Computed values

MgCd2Sc6Al3 in C2/m
functional: DFT (PBEsol)
theoretical band gap: 0.00 eV

VMoSiGe3 in Cm
functional: hybrid DFT (HSE06)
density of states within about 0.4 eV of the Fermi level: 0.283 states/eV per atom

1T-NbS2, at p = 1 GPa
functional: r2SCAN+rVV10+SOC
volume: 19.0 Å³ per atom

BaSrSbI in R3m
functional: hybrid DFT (HSE06)
formation energy: -1.59 eV per atom

Y6WS12 in R-3, -0.8% biaxial strain parallel to (0001)
functional: hybrid DFT (HSE06)
lattice constant a: 11.55 Å
lattice constant c: 11.31 Å
density: 4.200 g/cm³
mean distance to the nearest neighbour: 2.537 Å
shortest distance from Y to its first shell of neighbours: 2.629 Å
longest distance from Y to its first shell of neighbours: 3.043 Å

modified spinel Zn2SiO4, -1.5% biaxial strain parallel to (001)
functional: PET-OMAD-S (machine-learned potential)
volume: 9.8 Å³ per atom
measured: unstrained Zn2SiO4 (Imma): volume 9.90 Å³/atom (diffraction)

IrCo2CuAl4 in R-3m
functional: PET-OMat-S (machine-learned potential)
volume: 12.6 Å³ per atom

MgHgSe2 in P1
functional: hybrid DFT (HSE06)
volume: 27.8 Å³ per atom

Ba2Al2O5 in P4/mmm
functional: SevenNet-0 (machine-learned potential)
volume: 13.8 Å³ per atom

Y3Ni3Zn2N2 in R-3m
functional: hybrid DFT (HSE06)
density of states within about 0.4 eV of the Fermi level: 0.290 states/eV per atom

ScHf2NbO8 in I-4m2, in the AlHf2NbO8 lattice
functional: mBJ
mean electron effective mass: 1.41 electron masses

Ba3Sc2HfO9 in P-3m1
functional: DFT (PBEsol)
formation energy: -3.12 eV per atom